Simulation summary

crystal, symmetry, system, experiment, method, remark, result
Zr3S2Se3Te, -, freestanding sheet, -, r²SCAN+SOC, -, CBM depth below vacuum 5.08 eV
Ag7AuGa2Sb, Cm, -, -, MACE-MPA-0 (machine-learned potential), -, formation enthalpy -0.02 eV atom⁻¹
La5Rh2Au, Fmmm, "Pd substituting for Rh (Pd_Rh), 1 out of 8", -, DFT-PBEsol, -, density of electronic states g(E) within roughly 0.4 eV on either side of the Fermi level 1.099 states/eV per atom
FeBi2F8, C2/m, "(110) face, thickness t = 11.5 Å", -, CHGNet 0.3.0 (machine-learned potential), -, E_surf 0.40 J m⁻²
Pt5Ni4Cu, P4/mmm, "(110) face, thickness t = 5.7 Å", -, EAM (force field), -, E_surf 2.47 J m⁻²
Ag2SbF8, C2/m, "(100) surface, 10.0 Å film", -, DFT-PBEsol, -, density of electronic states g(E) within roughly 0.2 eV on either side of the Fermi level 0.293 states/eV per atom
Ti2TaB6, P-31m, "neutral B vacancy, 27-atom cell, from the pure elements", -, DFT-HSE06, doubtful: it includes the strain energy of another functional's geometry, defect formation enthalpy ΔH_f 1.80 eV
RhPdBi4, P4/mmm, -, -, DFT-r2SCAN, -, mean atomic volume 25.6 Å³/atom
Mn5Te6, R-3, -, -, DFT (LDA), -, magnetic moment 1.44 Bohr magnetons per atom
LaTl2BiSe4, P2/m, "neutral antisite Se on the Bi sublattice (Se_Bi), 32 atoms per supercell", -, DFT-PBEsol, -, calculated HOMO-LUMO energy gap ΔE_HL 0.000 eV
ZnMoN2, P63/mmc, "(11-20) surface, 4.3 Å film", -, HISS, -, calculated minimum direct energy gap 1.185 eV
TiNb6Ga, Amm2, -, -, r²SCAN+SOC, -, density of electronic states g(E) within roughly 0.4 eV on either side of the Fermi level 1.000 states/eV per atom
Nb5Si3, Fmmm, "W substituting for Nb (W_Nb) (4-fold site), 1 out of 20", -, DFT-r2SCAN, -, density of electronic states g(E) within roughly 0.4 eV on either side of the Fermi level 0.424 states/eV per atom
SnTiNb2S8, -, freestanding sheet, -, HISS, -, work function Φ 6.05 eV
InGaAlP3, Cc, "(010) face, thickness t = 17.8 Å", -, DFT-PBEsol, -, ionisation energy 5.34 eV
SnZnSe2, Pmmn, "neutral Se vacancy (4-fold site), 32-atom cell, from the pure elements", -, DFT-HSE06, doubtful: it includes the strain energy of another functional's geometry, defect formation enthalpy ΔH_f 3.01 eV
TlNbOBr4, C2, -, -, optB88-vdW, -, mean atomic volume 27.7 Å³/atom
PtNi6Sn, P-6m2, "neutral interstitial O atom (O_i), 24 atoms per supercell", -, DFT-r2SCAN, doubtful, net magnetic moment of the simulation cell (spin only) 8.547 Bohr magnetons
CaBiS2Cl, C2/m, "Ge substituting for Bi (Ge_Bi), 1 out of 6", -, TM, -, net magnetic moment of the simulation cell (spin only) 1 Bohr magnetons; max. atomic spin moment m_s 0.261 Bohr magnetons
Mg2RhNiSb2, Ibam, "(010) face, thickness t = 6.2 Å", -, HISS, -, density of electronic states g(E) within roughly 0.2 eV on either side of the Fermi level 0.514 states/eV per atom
Cs2TaBr6, Fm-3m, "(110) face, thickness t = 11.3 Å", -, r²SCAN+SOC, doubtful: it includes the strain energy of another functional's geometry, E_surf 0.11 J m⁻²
MgPd6Zn5, Cmmm, -, -, DFT-PBEsol, without LO-TO splitting, highest-frequency Γ mode without LO–TO splitting 300 cm⁻¹
InAs, P42/mnm, "(001) surface, 4.3 Å film", InAs (F-43m): electron affinity 4.9 eV, mTASK, -, CBM depth below vacuum 2.84 eV
Y3VO6, R-3, "Cl substituting for O (Cl_O) (site 2 of 2), 1 out of 24", -, r²SCAN+D3(BJ)-ATM, doubtful: it includes the strain energy of another functional's geometry, ΔE_sub 2.79 eV
CdSnGe2O6, C2/c, "(001) face, thickness t = 10.5 Å", -, DFT-r2SCAN, -, CBM depth below vacuum 3.87 eV
K2CuNbSe4, Fddd, "(100) surface, 4.3 Å film", -, DFT-PBEsol, "doubtful: a missing or small moment may come from starting with too little spin, or none", work function Φ 3.71 eV
PdAu4Ag4, I4/mmm, "(110) face, thickness t = 12.2 Å", -, MS0, doubtful: it includes the strain energy of another functional's geometry, E_surf 1.07 J m⁻²
Ti5IrGa2, I4/mmm, "(100) face, thickness t = 6.8 Å", -, DFT-PBEsol, -, calculated electronic band gap 0.00 eV
SrPt2CuGa, I-4m2, -, -, DFT-PBEsol, -, density of electronic states g(E) within roughly 0.2 eV on either side of the Fermi level 0.431 states/eV per atom
Au3In4Sb2, Immm, -, -, mBEEF, doubtful: it includes the strain energy of another functional's geometry, formation enthalpy -0.27 eV atom⁻¹
full-Heusler MnCo2Sn, -, "Ge substituting for Co (Ge_Co), 1 out of 16", -, DFT-r2SCAN, -, density of electronic states g(E) within roughly 0.4 eV on either side of the Fermi level 0.367 states/eV per atom; DOS spin polarization near E_F 15.40 %; net magnetic moment of the simulation cell (spin only) 45.1 Bohr magnetons; max. atomic spin moment m_s 3.598 Bohr magnetons
AgSnBi, F-43m, -, -, DFT-HSE06, -, density of electronic states g(E) within roughly 0.4 eV on either side of the Fermi level 0.306 states/eV per atom